Crystal  Symmetry  System  Theory  Result  experiment
In<sub>2</sub>TiS<sub>5</sub> (001) surface  P-1  -  r2SCAN+rVV10  surface energy 0.4 J/m2  -
RbBiO<sub>3</sub>  Pm-3m  start: PBEsol  G0W0@PBEsol  quasiparticle weight Z at the Fermi level by G0W0 from PBEsol 0.5; narrowing of the bands at the Fermi level by G0W0 from PBEsol -10 %; occupied bandwidth by G0W0 from PBEsol 11.68 eV  -
Li<sub>4</sub>La<sub>5</sub>Se<sub>7</sub>  P-3m1  -  r2SCAN+rVV10  net moment 0.0 μB/atom  -
AgNbO<sub>3</sub> (silver niobate)  R3c  -  r2SCAN+rVV10  static permittivity 55  AgNbO3 (Pbcm): static permittivity = 120 (powder, dielectric measurement at 1 MHz)